Computed values

Within DFT-PBEsol, ZrTiO4 in I-4m2 (remark: without LO-TO splitting) is found to have a top optical phonon of 655 cm⁻¹. Experiment gives ZrTiO4 (zirconium titanate, Zr/Ti disordered, Pbcn) a highest zone-centre phonon of 790 cm⁻¹ (powder, Raman spectroscopy).
CdGa2O4 in Fd-3m (on the lattice of CdIn2O4) was studied in DFT-r2SCAN, where its theoretical smallest direct gap equals 1.306 eV.
AuAgF6 in P312 was studied in DFT (LDA), where its lowest optical phonon at the zone centre (negative if imaginary) equals 68.73 cm⁻¹.
Within rVV10, monoclinic GePb₂Se₈Sn in P2/m is found to have a density of 5.814 g/cm³, a mean distance to the nearest neighbour of 2.652 Å, a lattice constant a of 7.631 Å, a lattice constant b of 4.286 Å, a lattice constant c of 11.31 Å and a β of the conventional cell of 107.1 °.
Within DFT-HSE06, rhombohedral BeCd₄SSe₄ in R3m is found to have a bulk modulus of 55 GPa.
In2GaP2As in I-4m2 (-1.5% biaxial strain in the (001) plane) was studied in DFT-r2SCAN, where its lattice constant a equals 4.043 Å, its lattice constant c equals 17.82 Å, its density equals 4.974 g/cm³, its mean distance to the nearest neighbour equals 2.479 Å, its shortest distance from P to its first shell of neighbours equals 2.401 Å and its longest distance from P to its first shell of neighbours equals 2.539 Å.
Mg2PtAg in Fm-3m was studied in DFT-r2SCAN, where its energy of formation equals -0.58 eV per atom.
Within MACE-MPA-0 (machine-learned potential), triclinic GeO₇SiSnZr in P1 is found to have a volume of 13.8 Å³ per atom.
Within SevenNet-0 (machine-learned potential), ScIn2Al in I-4m2 is found to have an elastic constant C44 of 11.03 GPa, a Poisson's ratio (Hill average) of 0.414, a longitudinal speed of sound in a polycrystal of 3.830 km/s, a transverse speed of sound in a polycrystal of 1.467 km/s and an elastic Debye temperature of 177.8 K.
tetragonal C₆MoTi₃Zr₂ in P4/mmm was studied in DFT (LDA) (remark: doubtful: it includes the strain energy of another functional's geometry), where its energy of formation equals -0.75 eV per atom.
LaSc2F3At6 in Cm was studied in BEEF-vdW, where its energy of formation equals -2.15 eV per atom.
CuAgAl10 in C2/m was studied in MACE-MPA-0 (machine-learned potential), where its bulk modulus equals 87 GPa.